Cs2SrCdCl6 (space group Fm-3m); TASK; computed smallest direct gap: 6.185 eV
Cu3Mg2S4Te (space group #160), +3% uniaxial strain along [0001], other dimensions held; rVV10; density of states within about 0.2 eV of the Fermi level: 0.664 states/eV per atom
calcium wolframate (space group #88), +2% uniaxial strain along [001]; PBEsol; volume: 12.9 Å³ per atom [expt.: unstrained CaWO4 (I41/a): volume 13.04 Å³/atom (298 K, diffraction)]
ordered Hf0.5Zr0.5B2 (space group #191); TPSS; computed band gap: 0.00 eV